Co2BaSi2 (space group I4/mmm) was studied in SG4, where its volume equals 17.8 Å³ per atom.
RuWSi2 (space group P-6m2) was studied in DFT (r2SCAN), where its volume equals 14.4 Å³ per atom.
CdSe (space group Cmc2_1) was studied in DFT (r2SCAN), where its volume equals 28.9 Å³ per atom. Experimentally, CdSe (P63mc) has a volume of 28.05 Å³/atom (diffraction).
LuCaNaH6 (space group P-6) (at p = 10 GPa) was studied in PET-OMat-S (machine-learned potential), where its volume equals 9.3 Å³ per atom.